Q: What does r2SCAN give for CaGeO3 wollastonite?
A: The V/N is 14.5 A^3/atom.
Experiment gives CaGeO3 (P-1) a volume of 14.31 Å³/atom (diffraction).

Q: What does r2SCAN+rVV10 give for monoclinic CuGaTeS (space group Cc)?
A: The V/N is 22.3 A^3/atom.

Task: estimate the r2SCAN result for κ-Zr9Mo4O3.
Answer: V/N 17.2 A^3/atom

Task: estimate the r2SCAN+rVV10 result for orthorhombic ordered CdTe0.25Se0.75 (space group Pmm2).
Answer: V/N 29.8 A^3/atom

Task: estimate the r2SCAN result for orthorhombic Mn3As (space group Cmcm).
Answer: V/N 15.3 A^3/atom

Q: What does r2SCAN+rVV10 give for orthorhombic Er4GaTe3 (space group Cmmm)?
A: The V/N is 27.5 A^3/atom.

Q: What does r2SCANh give for rhombohedral Ba2LuBiO6 (space group R-3)?
A: The V/N is 15.4 A^3/atom.

Q: What does r2SCAN+rVV10 give for orthorhombic Pr2Zn3Ge6 (space group Cmcm)?
A: The V/N is 19.7 A^3/atom.
As measured, Pr2Zn3Ge6 (Cmcm) has a volume of 19.79 Å³/atom (293 K, diffraction).

Task: estimate the r2SCAN result for Ca4MgPb3 (space group I4/mcm).
Answer: V/N 29.6 A^3/atom

Q: What does r2SCAN+rVV10 give for monoclinic ZrHSe (space group Cm)?
A: The V/N is 14.9 A^3/atom.

Task: estimate the r2SCAN result for Ca3N2 (space group R-3c).
Answer: V/N 18.1 A^3/atom

Q: What does HSE06 give for tetragonal AgCd2AlS4 (space group I-42m)?
A: The V/N is 23.4 A^3/atom.

Q: What does r2SCAN give for tetragonal PrPd4Ag (space group P4/mmm)?
A: The V/N is 17.7 A^3/atom.

Task: estimate the HSE06 result for Li2HgSiO4 (space group I-42m).
Answer: V/N 11.2 A^3/atom

Q: What does vdW-DF-cx give for Ba2N (space group R-3m)?
A: The V/N is 33.2 A^3/atom.
Experimentally, it has a volume of 35.03 Å³/atom (293 K, diffraction).

Q: What does HSE06 give for rhombohedral NaZn4P3 (space group R-3m)?
A: The V/N is 18.8 A^3/atom.

Q: What does r2SCAN give for tetragonal Zn2GeS4 (space group I-4)?
A: The V/N is 20.7 A^3/atom.

Task: estimate the r2SCAN result for tetragonal HfTi2Al5 (space group I4/mmm).
Answer: V/N 16.4 A^3/atom

Task: estimate the r2SCAN result for hexagonal Ba2NiRuO6 (space group P63/mmc).
Answer: V/N 13.1 A^3/atom

Task: estimate the rev-vdW-DF2 result for cotunnite-type CaF2.
Answer: V/N 12.4 A^3/atom
As measured, CaF2 (Fm-3m) has a volume of 13.59 Å³/atom (diffraction).

Task: estimate the r2SCAN result for tetragonal Tl2MgF4 (space group I4/mmm).
Answer: V/N 16.3 A^3/atom

Task: estimate the r2SCAN result for tetragonal RbBa2Bi2O7 (space group I4mm).
Answer: V/N 17.2 A^3/atom

Q: What does r2SCAN give for ZnSiN2 (space group I-42d)?
A: The V/N is 10.2 A^3/atom.

Task: estimate the r2SCAN result for tetragonal W2CuAl5 (space group P-4m2).
Answer: V/N 14.4 A^3/atom